Experimentally, Na6S7Sn2 (C2/c) has a volume of 24.72 Å³/atom (diffraction). With DFT-PBE, we obtain for Na6S7Sn2 in No. 15 a V/N of 25.7 Å^3/atom.
With DFT-r2SCAN, we obtain for HfVB2 in Pmn21 a V/N of 11.0 Å^3/atom.
With DFT-PBE, we obtain for YLuGa2O6 in I-42m (at 10 GPa) a V/N of 10.6 Å^3/atom.
With PET-OMat-S (machine-learned potential), we obtain for ordered In0.125Al0.875N in No. 8 a V/N of 11.2 Å^3/atom.
With DFT-PBE, we obtain for CaOsO2S in P4/mmm a V/N of 15.7 Å^3/atom.
With PBE+D3(BJ), we obtain for Cd6S2SeTe3 in No. 157 a V/N of 30.6 Å^3/atom.
Calculations on ClPZr in No. 156 (+2.4% isotropic strain within the (0001) plane) with PBE+D3(BJ) yield a V/N of 23.6 Å^3/atom.
Calculations on O6Sr2TiZr in No. 38 with rigid-ion Morse (force field) (remark: doubtful) yield a V/N of 13.3 Å^3/atom.
Calculations on CaMg4Y in No. 187 (+1.6% isotropic strain within the (0001) plane) with PET-OMat-S (machine-learned potential) yield a V/N of 27.5 Å^3/atom.
As measured, LaSe (Fm-3m) has a volume of 27.60 Å³/atom (diffraction). With DFT-PBEsol, we obtain for rocksalt LaSe in No. 225 a V/N of 27.3 Å^3/atom.
Calculations on AlRh in No. 156 with PET-OMat-S (machine-learned potential) yield a V/N of 14.7 Å^3/atom.
Calculations on ordered Sn0.25Si0.25Ge0.5 in No. 122 with GFN1-xTB (tight binding) yield a V/N of 25.2 Å^3/atom.
With DFT (LDA), we obtain for Ge2N4Si in No. 11 (+3% isotropic strain within the (001) plane) a V/N of 11.9 Å^3/atom.
Calculations on B2 AlSc in No. 221 with DFT (LDA) yield a V/N of 18.1 Å^3/atom.
Calculations on ordered WSe0.5Te1.5 in No. 164 with SevenNet-0+D3(BJ) (machine-learned potential) yield a V/N of 23.4 Å^3/atom.
With DFT (LDA), we obtain for ordered TiGa0.5Al0.5 in No. 25 (+1.5% strain applied along the [100] axis) a V/N of 15.1 Å^3/atom.